Computed values

CsKH₆HfO₆ in R3, rhombohedral by SCAN → calculated band gap E_g 5.49 eV
ordered In₀.₅Ga₀.₅N in Pmn2₁, orthorhombic, ε_biax = -2% in the (001) plane by PBE0@PBE → calculated minimum direct band gap 2.010 eV; vs measured: In0.5Ga0.5N (alloy, wurtzite, P63mc): band gap 1.75 eV (film, 295 K, optical absorption)
CuPt-ordered InAs₀.₅Sb₀.₅ by PET-MAD-S 1.6 (machine-learned potential) → B_0 48 GPa
MoReS₄ in P3̄m1, trigonal, pressure: 4 GPa by r2SCAN+rVV10 → DOS within ~0.4 eV of E_F 0.408 states/eV per atom
TiVO4 in Cmmm, +3% uniaxial strain along [001] by PBE → cell parameter a 6.448 Å, cell length b 6.503 Å, cell parameter along the c axis 2.993 Å, density 4.308 g/cc, mean nearest-neighbor separation 1.951 Å, shortest bond length from Ti to its first coordination sphere 1.968 Å
ordered Sb₂Se₁.₅Te₁.₅ in C2/m, monoclinic, pressure: 6 GPa by PBE+D3(BJ) → cell parameter a 19.03 Å, cell length b 4.030 Å, cell parameter along the c axis 6.869 Å, density 7.022 g/cc, mean nearest-neighbor separation 2.835 Å, shortest bond length from Te to its first coordination sphere 2.904 Å
CoAuGeSi in Pmn2₁, orthorhombic, (010) biaxial strain, ε_∥ = -3.6%, ε_⊥ = 0 by rev-vdW-DF2 → DOS within ~0.2 eV of E_F 0.334 states/eV per atom
V2CO in R-3m, -4.5% biaxial strain in the (0001) plane by WC → DOS within ~0.2 eV of E_F 0.618 states/eV per atom, mean magnitude of the group velocity on the Fermi surface 3.635 10⁵ m/s